crystal, space group, case, functional, remark, result, experiment
rock-salt TaC, Fm-3m, "(110) surface, 11.1 Å film", PBE, -, surface energy 3.22 J/m², TaC (phase not stated): mean surface energy 1.29 J/m² (1373 K)
vacancy-ordered double perovskite Rb2PtBr6, Fm-3m, "neutral Pt vacancy, 36-atom cell", PBE, -, net spin moment of the cell 4.003 μB; largest spin moment on one atom 0.403 μB, -
rhombohedral SnSiGe2, R3m, "(11-20) facet, 8.2 Å film, hydrogen-capped", optB88-vdW, -, electron affinity 3.33 eV, -
Si4H, -, "freestanding sheet, with Br for the outermost H", optB86b-vdW, -, calculated smallest direct gap 1.507 eV, -
rock-salt indium mononitride, -, "(001) facet, 11.6 Å film", revPBE, doubtful, work function 4.05 eV, -
monoclinic InGaPAs, Pm, "As-site Ge (site 2 of 3), 1 in 6", PET-MAD-S 1.6 (machine-learned potential), -, substitution energy 1.28 eV, -
triclinic Si8CGe7, P1, "neutral Si on the Ge site (site 2 of 4), 32-atom cell, from the pure elements", PET-OMat-S (machine-learned potential), -, formation energy -0.01 eV, -
rhombohedral Al2AsSb, R3m, "neutral vacant Al site (next to 1 As and 3 Sb), 28-atom cell", r2SCAN, -, calculated gap between filled and empty levels 0.000 eV, -
tetragonal scheelite bismuth orthovanadate, -, "(001) facet, 11.6 Å film", PBEsol, -, mean distance to the nearest neighbour 1.818 Å; distance between the film's outermost nuclei 10.41 Å; shortest distance between two atoms 1.659 Å, -
hexagonal intermetallic MnCoPb, P63/mmc, -, PET-OMat-S (machine-learned potential), -, lowest optical phonon at the zone centre (negative if imaginary) 53.29 cm⁻¹, -
GeSiN2O, P21, -, PBEsol, -, volume 12.9 Å³ per atom, -
NbMoSe4, P-6m2, "Sb substituting for Se (next to 3 Mo), 25% Sb", optB88-vdW, -, density of states within about 0.4 eV of the Fermi level 0.805 states/eV per atom, -
rhombohedral ZnGe2SiTe2, R3m, "freestanding sheet, 2 layers", PBE+D3(BJ), -, cleavage energy 0.67 J/m², -
orthorhombic Al2GaBNP3, Amm2, -, PBEsol, doubtful, shear modulus (Hill average) 69.99 GPa; Young's modulus (Hill average) 174.9 GPa; Poisson's ratio (Hill average) 0.249; Vickers hardness (empirical estimate) 10.57 GPa; longitudinal speed of sound in a polycrystal 8.059 km/s; transverse speed of sound in a polycrystal 4.657 km/s, -
SiGe5N8, I-4, -, WC, doubtful, hole mass (harmonic mean over directions) 1.429 m_e, -
Cd3SeS2, Cmc21, -, HSE06@PBE, -, calculated smallest direct gap 1.806 eV, -
cubic Mg3ZnSe4 (magnesium zinc selenide), Pm-3m, -, optB88-vdW, -, volume 20.9 Å³ per atom, -
monoclinic SnGeS3, P21/c, "freestanding sheet, 2 layers", LDA, -, calculated smallest direct gap 1.414 eV, bulk SnGeS3 (P21/c): band gap 2.23 eV
C, R-3m, "sheet, 2 layers", PBE, doubtful, work function 4.33 eV, "C (graphene, P63/mmc): work function 4.6 eV (monolayer)"
diamond cubic elemental silicon, Fd-3m, "(111) facet, 15.8 Å film, hydrogen-capped", PBEsol, -, electron affinity 3.73 eV, -
cubic Ba4ZrTi3O12 (barium zirconium titanium oxide), Im-3m, -, rigid-ion Morse (force field), -, volume 13.3 Å³ per atom, -
trigonal CdZnSSe, P3m1, "(11-20) facet, 6.0 Å film", LDA, doubtful: it includes the strain energy of another functional's geometry, surface energy 0.49 J/m², -
Ni2GeSi, Pmc21, "(010) surface, 5.6 Å film", PBE, -, work function 4.45 eV, -
manganese aluminum germanide, -, "slab model of the (100) surface, about 8 Å thick, with Hf for the outermost Mn", r2SCAN, -, density of states within about 0.2 eV of the Fermi level 0.339 states/eV per atom; spin polarisation near the Fermi level -49.18 %; largest spin moment on one atom 2.794 μB, -